optB86b-vdW gives a neutral K vacancy in K2PdCl4 (space group P4/mmm) (28-atom cell) a calculated widest gap near the Fermi level of 1.470 eV and a calculated gap between filled and empty levels of 0.000 eV. Experimentally, undoped K2PdCl4 (P4/mmm) has an optical gap of 1.83 eV (single crystal, 8 K, optical absorption).

MACE-MPA-0 (machine-learned potential) predicts that AlGa2B3N3P3 (space group P31m) has a formation energy of -0.44 eV/atom.

PBE predicts that a (110)-oriented surface of CsCl-type RhAl (t<sub>film</sub> = 8.5 Å) has a density of states within about 0.2 eV of the Fermi level of 0.423 states/eV per atom.

PBE predicts that the (100) surface of GaAl2As3 (space group I-4m2) (8.0 Å film) has an ionization energy of 5.22 eV.

PBEsol predicts that the (101) surface of Ta2Si (space group I4/mcm) (9.7 Å film) has a density of states within about 0.2 eV of the Fermi level of 0.834 states/eV per atom.

PBEsol gives Sc1 Te1 (space group P6<sub>3</sub>/mmc) a density of states within about 0.4 eV of the Fermi level of 0.561 states/eV per atom.

PBE+D3(BJ) gives a two-dimensional (2D) nanosheet of Cl4 N4 Sn1 Ti1 Zr2 (space group Fmm2) (3L) a mean distance to the nearest neighbour of 2.201 Å, a height between the outermost atoms of 21.65 Å and a mean spacing of the layers of 8.037 Å.

MS2 gives Au1 Cu1 In8 Mn2 (space group P422) (remark: not the ground state) a density of states within about 0.4 eV of the Fermi level of 0.558 states/eV per atom, a spin polarisation near the Fermi level of -28.92 % and a largest spin moment on one atom of 3.662 μB.